Computed values

Ca3ZnAl3Sn2 (space group P-62m) was studied in TM, where its DOS near E_F (about ±0.2 eV) equals 0.362 states/eV per atom.
Zr2O (space group P42/mnm) was studied in LDA, where its DOS near E_F (about ±0.2 eV) equals 0.538 states/eV per atom.
Within GGA-PBEsol, TaAu2 (space group I4/mmm) is found to have a DOS near E_F (about ±0.2 eV) of 0.688 states/eV per atom, a mean magnitude of the group velocity on the Fermi surface of 3.858 10⁵ m/s, a direction-averaged Drude plasma frequency of 4.292 eV, a basal-plane Drude plasma energy ħω_p of 4.312 eV, a Drude ħω_p (c-axis component) of 4.252 eV and a bulk resistivity × MFP, directional mean of 12.26 10⁻¹⁶ Ω m².
Within LDA, ordered In0.25Ga0.5Al0.25P (space group C2/m) (lattice parameters set to InGa2AlAs4 values) is found to have a DOS near E_F (about ±0.2 eV) of 0.390 states/eV per atom.
Ni5SiP (space group P4/mmm) was studied in HSE06, where its DOS near E_F (about ±0.2 eV) equals 0.370 states/eV per atom.
Within LDA, BaNiPF (space group P4/nmm) is found to have a DOS near E_F (about ±0.2 eV) of 0.422 states/eV per atom.
Within r²SCAN, RuPtRhAl3 (space group Amm2) is found to have a DOS near E_F (about ±0.2 eV) of 0.357 states/eV per atom, a direction-averaged Drude plasma frequency of 3.573 eV and a bulk resistivity × MFP, directional mean of 18.88 10⁻¹⁶ Ω m².
Within r²SCAN, Cu (copper) (space group R-3m) is found to have a DOS near E_F (about ±0.2 eV) of 0.294 states/eV per atom, a mean magnitude of the group velocity on the Fermi surface of 10.56 10⁵ m/s, a direction-averaged Drude plasma frequency of 8.896 eV, a basal-plane Drude plasma energy ħω_p of 8.882 eV, a Drude ħω_p (c-axis component) of 8.924 eV and a bulk resistivity × MFP, directional mean of 6.836 10⁻¹⁶ Ω m². Measurements on Cu (Fm-3m) find a plasma energy of 9.3 eV (bulk, Drude parameter) and a plasma energy of 9.3 eV (optical constants). Measurements on Cu (phase not stated) find a plasma energy of 8.8 eV (Drude plasma energy).
TiPdAu (space group I4mm) ((110) plane strained biaxially by -1.5%) was studied in GGA-PBEsol, where its DOS near E_F (about ±0.2 eV) equals 0.501 states/eV per atom, its mean magnitude of the group velocity on the Fermi surface equals 3.728 10⁵ m/s, its energy difference ΔE with respect to the unstrained lattice equals 9.127 meV atom⁻¹ and its mean in-plane stress (negative in compression) equals -6.527 GPa.
MgTiRuIr (space group F-43m) (-1% biaxial strain in the (111) plane) was studied in LDA, where its DOS near E_F (about ±0.2 eV) equals 0.703 states/eV per atom and its mean magnitude of the group velocity on the Fermi surface equals 4.419 10⁵ m/s.
Ni2B (dinickel boride) (space group C2/m) was studied in revTPSS, where its DOS near E_F (about ±0.2 eV) equals 0.465 states/eV per atom.
BaHgSbH (space group P4/nmm) (lattice parameters set to BaHgAsH values) was studied in PBEsol+D3(BJ), where its DOS near E_F (about ±0.2 eV) equals 0.127 states/eV per atom.
Within HSE06, RhIn2 (space group Cmc21) (-3% uniaxial strain along [001]) is found to have a DOS near E_F (about ±0.2 eV) of 0.286 states/eV per atom, an energy difference ΔE with respect to the unstrained lattice of 4.052 meV atom⁻¹ and a stress along the uniaxial loading direction (positive for tension) of -1.885 GPa.
Within GGA-PBEsol, La2AuO2 (space group I4/mmm) (lattice parameters set to Y2AuO2 values) is found to have a DOS near E_F (about ±0.2 eV) of 0.342 states/eV per atom, a direction-averaged Drude plasma frequency of 3.376 eV, a basal-plane Drude plasma energy ħω_p of 4.089 eV, a Drude ħω_p (c-axis component) of 0.865 eV, a bulk resistivity × MFP, directional mean of 21.68 10⁻¹⁶ Ω m² and an ab-plane ρ × λ of 14.78 10⁻¹⁶ Ω m².
Mo (space group Im-3m) (+0.8% biaxial strain in the (111) plane) was studied in r²SCAN, where its DOS near E_F (about ±0.2 eV) equals 0.570 states/eV per atom, its mean magnitude of the group velocity on the Fermi surface equals 8.320 10⁵ m/s, its direction-averaged Drude plasma frequency equals 8.581 eV, its basal-plane Drude plasma energy ħω_p equals 8.586 eV, its Drude ħω_p (c-axis component) equals 8.569 eV and its bulk resistivity × MFP, directional mean equals 6.289 10⁻¹⁶ Ω m². Experimentally, Mo (Im-3m) has a product of resistivity and mean free path of 6.2 10⁻¹⁶ Ω m² (film, 295 K, by Fuchs' model, Fuchs-Sondheimer fit of resistivity against thickness). Experimentally, unstrained Mo (Im-3m) has a plasma energy of 7.46 eV (Drude fit by eye to infrared optical constants) and a plasma energy of 7.5 eV.
Within r2SCAN+rVV10, Fe2Co3Ge (space group P-3m1) (-2% uniaxial strain along [0001]) is found to have a DOS near E_F (about ±0.2 eV) of 0.252 states/eV per atom, a degree of spin polarisation around E_F of 15.65 %, a maximum site-projected spin moment of 3.131 μ_B, an energy difference ΔE with respect to the unstrained lattice of 5.561 meV atom⁻¹ and a stress along the uniaxial loading direction (positive for tension) of -7.825 GPa.
ScTiMn4 (space group F-43m) was studied in WC, where its DOS near E_F (about ±0.2 eV) equals 1.240 states/eV per atom, its degree of spin polarisation around E_F equals 34.07 % and its maximum site-projected spin moment equals 0.439 μ_B.
TiMn2Ga (space group Fm-3m) ((001) plane strained biaxially by -2.4%) was studied in r²SCAN (remark: doubtful), where its DOS near E_F (about ±0.2 eV) equals 0.763 states/eV per atom, its mean magnitude of the group velocity on the Fermi surface equals 3.826 10⁵ m/s, its degree of spin polarisation around E_F equals -21.51 %, its maximum site-projected spin moment equals 3.155 μ_B, its energy difference ΔE with respect to the unstrained lattice equals 6.084 meV atom⁻¹ and its mean in-plane stress (negative in compression) equals -2.352 GPa.
Within PBEsol+SOC, CaCo2O6 (space group P-31m) is found to have a DOS near E_F (about ±0.2 eV) of 0.558 states/eV per atom, a maximum site-projected spin moment of 1.089 μ_B and a magnitude of the largest atomic orbital magnetic moment of 0.037 μ_B.
Ra2HgSeO6 (space group Fm-3m) was studied in AM05+U, where its DOS near E_F (about ±0.2 eV) equals 0.670 states/eV per atom.
AgAuSn4 (space group P4/mmm) was studied in GAM, where its DOS near E_F (about ±0.2 eV) equals 0.608 states/eV per atom.
Ru2Ni (space group P-3m1) (+2.4% biaxial strain in the (0001) plane, other dimensions held) was studied in HSE06, where its DOS near E_F (about ±0.2 eV) equals 0.972 states/eV per atom and its mean magnitude of the group velocity on the Fermi surface equals 4.945 10⁵ m/s.
Within r2SCAN+rVV10, NbTi (space group Cmmm) is found to have a DOS near E_F (about ±0.2 eV) of 1.592 states/eV per atom and a mean magnitude of the group velocity on the Fermi surface of 3.694 10⁵ m/s.
ScBiS (space group P4/nmm) was studied in LDA, where its DOS near E_F (about ±0.2 eV) equals 0.137 states/eV per atom.